When cubic Sr2GaVO6 (strontium gallium vanadium oxide) in Fm-3m is calculated with DFT (PBEsol), the calculated smallest direct gap is 1.529 eV.

In the lab, Mg0.25Zn0.75O (alloy, wurtzite, P63mc) shows a band gap of 3.8 eV (film, 300 K, optical absorption). When tetragonal ordered Mg0.25Zn0.75O in I-42m (+3% isotropic strain within the (001) plane) is calculated with HSE06@PBE, the calculated smallest direct gap is 2.978 eV.

When trigonal ScGe2SbTe5 in P3m1 is calculated with PBE+D2, the calculated smallest direct gap is 0.389 eV.

We ran HSE06+D3(BJ) on CdZnO2 in P3m1 and found that its calculated smallest direct gap is 1.470 eV.

When orthorhombic ordered Si0.5Sn0.5 in Pmma (-1.2% isotropic strain within the (100) plane) is calculated with hybrid DFT (HSE06), the calculated smallest direct gap is 0.163 eV.

When tetragonal LiAuRe2O8 (lithium gold rhenium oxide) in I-4 is calculated with hybrid DFT (HSE06), the calculated smallest direct gap is 2.305 eV.

When monoclinic InSc2BN4 in Cm (+0.75% isotropic strain within the (010) plane) is calculated with DFT (r2SCAN), the calculated smallest direct gap is 1.202 eV.

When TiSi2-type RuAl2 is calculated with hybrid DFT (HSE06), the calculated smallest direct gap is 1.703 eV.

When monoclinic ordered Sn0.5Ge1.5SiN4 in Pm (+2.4% axial strain in the [100] direction) is calculated with HSE06@PBE, the calculated smallest direct gap is 3.498 eV.

When orthorhombic ordered GaHf0.5Zr0.5P2F in Imm2 (P = 4 GPa) is calculated with DFT (r2SCAN) (remark: doubtful: the gap is so narrow that the bands may be crossed or inverted), the calculated smallest direct gap is 0.098 eV.

Experimentally, unstrained Si3N4 (cubic spinel, Fd-3m) has a band gap of 4.8 eV (powder, soft X-ray absorption and emission spectroscopy). When Si3N4 in Fd-3m (on the lattice of Ge3N4) is calculated with DFT (r2SCAN), the calculated smallest direct gap is 3.306 eV.

When tetragonal LiAgF2 (lithium silver fluoride) in I-42d is calculated with HSE06@PBE, the calculated smallest direct gap is 3.191 eV.

When cubic PZO in Pm-3m is calculated with DFT (PBEsol), the calculated smallest direct gap is 2.367 eV.

When monoclinic Ta3VO10 (tantalum vanadium oxide) in Pm (P = 6 GPa) is calculated with mBJ, the calculated smallest direct gap is 1.863 eV.

In the lab, SiO2 (P42/mnm) shows an optical gap of 8.75 eV (single crystal, 290 K, optical absorption threshold). When alpha-quartz SiO2 in P3221 is calculated with PBE+D3, the calculated smallest direct gap is 6.329 eV.

When tetragonal lanthanum tantalate (LaTaO4) in P-4m2 is calculated with GW (G0W0 from PBE), the calculated smallest direct gap is 3.703 eV.